DFT results

- Ni₃CuGe₃Si (space group Pm): r²SCAN+rVV10 energy of formation -0.2 eV/atom
- LiNbMoB₆ (space group R3m): r2SCAN meta-GGA net moment 0.0 μB/atom
- Ag2ZnRuO4 (space group P2/m): r2SCAN meta-GGA calculated least direct gap 0.52 eV
- Cs₅Se₂I (space group I4/mcm): r2SCAN meta-GGA energy of formation -1.4 eV/atom
- Li₂SnF₆ (space group P4₂/mnm): r²SCAN+U+rVV10 shear modulus 31 GPa, Young's modulus 79 GPa
- ZnFeInO₄ (space group P4₁22): r²SCAN+U energy of formation -1.8 eV/atom
- MgB2C2 (space group Cmce): r2SCAN meta-GGA energy of formation -0.2 eV/atom
- Sr₂MnOS₃ (space group P2₁): r2SCAN meta-GGA energy of formation -2.0 eV/atom
- MoAgSi₂ (space group P2₁): r2SCAN meta-GGA density 7.19 g/cm³, energy above competing phases 455 meV/atom, cohesive energy 4.36 eV/atom, states at Fermi level 0.53 per eV per atom
- NaAgXeO₂ (space group I4₁/amd): r2SCAN meta-GGA net moment 0.0 μB/atom
- InReS₃ (space group R3): r²SCAN+rVV10 energy of formation -0.5 eV/atom
- WOs3 (space group P63/mmc), (0001) surface: r2SCAN meta-GGA surface energy 2.9 J/m2
- LiSi₂N₃ (space group Cc), (1 1 2̄)-oriented surface: r2SCAN meta-GGA surface energy 2.4 J/m2
- SrNd₂ZnO₅ (space group P4/ncc), spin-restricted: r2SCAN meta-GGA density 6.72 g/cm³
- BaBiAs₂ (space group C2/m), (0 0 1)-oriented surface: r2SCAN meta-GGA surface energy 0.3 J/m2
- Cr₃BO₆ (space group Pnma): r2SCAN meta-GGA shear modulus 123 GPa, Young's modulus 310 GPa
- Ru₃P₄ (space group C2/m): r²SCAN+rVV10 volume 14 Å³/atom
- Zn₂FeScO₅ (space group Pnnm): r²SCAN+U net moment 0.0 μB/atom
- Li₃AlCrO₅ (space group Pna2₁): r²SCAN+U calculated least direct gap 2.03 eV
- PtAuZnGa₃ (space group P4/nmm), (1 0 1)-oriented surface: r2SCAN meta-GGA surface energy 0.9 J/m2
- BiAl₃Te₆ (space group P1): r²SCAN+rVV10 density 5.35 g/cm³, energy above competing phases 22 meV/atom
- Mg₂Si (space group Fm3̄m): r²SCAN+rVV10 calculated band gap 0.4 eV; vs experiment: band gap 0.71 eV (polycrystal)
- Cu3AsTe4 (space group I-42m): HSE06 hybrid DFT bulk modulus in HSE06 53 GPa, shear modulus in HSE06 24 GPa, Young's modulus in HSE06 62 GPa
- ScAlO3 (space group Cmcm): r2SCAN meta-GGA volume 9 Å³/atom; vs experiment: ScAlO3 (Pnma): volume 9.30 Å³/atom (283 K, diffraction)